Computed values

[PBEsol] Heusler AlNi₂Hf: calculated band gap = 0.00 eV; vs measured: band gap = 0 eV (Heusler, a metal, no gap)
[PBE+D3(BJ)] Al₂InP₂As (I4̄m2, tetragonal), (001)-plane biaxial strain: +3%: calculated smallest direct gap = 1.569 eV
[PET-OMAD-S (machine-learned potential)] marcasite-type FeSe₂ (remark: without LO-TO splitting): top optical phonon = 304 cm-1
[rev-vdW-DF2] AlBN2 (Cm): volume = 9.1 Å³/atom
[PBE] GaBP₂ (R3m, rhombohedral), uniaxially strained by +4.5% along [112̄0], zero transverse strain: energy relative to the unstrained cell = 18.37 meV/atom, uniaxial stress, positive in tension = 7.609 GPa
[r2SCAN] MoTa (P4/nmm, tetragonal): volume = 16.7 Å³/atom
[r2SCAN] rock-salt NaBr (Fm3̄m, cubic), (110)-plane biaxial strain: -1.5%: mean electron mass = 0.33 m_e
[r2SCAN] B19 IrW, (001)-plane biaxial strain: +0.75%: density of states within about 0.2 eV of the Fermi level = 0.587 states/eV per atom, mean Fermi velocity = 6.024 10⁵ m/s, Drude plasma energy (mean over directions) = 6.614 eV, resistivity times mean free path, ρλ (mean over directions) = 7.610 10⁻¹⁶ Ω m², energy relative to the unstrained cell = 3.895 meV/atom, mean in-plane stress, positive in tension = 5.528 GPa
[PBE] rock-salt CaS (Fm-3m): hole mass (harmonic mean over directions) = 0.509 m_e
[PBEsol] AgLi (I41/amd), on the lattice of AgAl: resistivity from phonons at 300 K (in the basal plane) = 8.343 μΩ cm, resistivity from phonons at 300 K (along c) = 5.101 μΩ cm, electron-phonon coupling constant λ = 0.274, electrons' mean free path at 300 K = 16.54 nm
[PBE+D2] C (Fd-3m), +1.6% uniaxial strain along [001], other dimensions held: mean electron mass = 0.40 m_e; vs measured: unstrained C (diamond, Fd-3m): electron mass = 0.386 m_e (single crystal, conductivity, time-resolved cyclotron resonance)
[PBE] rock-salt TaC, (001)-plane biaxial strain: +0.8%: volume = 11.4 Å³/atom; vs measured: unstrained TaC (Fm-3m): volume = 11.04 Å³/atom (diffraction)
[PBEsol] orthorhombic FeS₂, pressure: 15 GPa: hole mass (harmonic mean over directions) = 0.610 m_e
[PBEsol] zinc-blende InP, -0.5% strain applied along the [111] axis: energy relative to the unstrained cell = 0.252 meV/atom, uniaxial stress, positive in tension = -0.553 GPa
[PBEsol] VLu₂AsO₈ (I4̄m2, tetragonal): shear modulus (Hill average) = 59.03 GPa, Young's modulus (Hill average) = 156.1 GPa, highest zone-centre vibration of the computed cell = 899.8 cm⁻¹, energy of mixing from LuVO4 and LuAsO4 in the I41/amd structure = 0.299 meV/atom, Poisson's ratio (Hill average) = 0.322, longitudinal speed of sound in a polycrystal = 5.842 km/s
[RPBE] ZnCSe₃ (R3̄c, rhombohedral): energy of formation = 0.26 eV/atom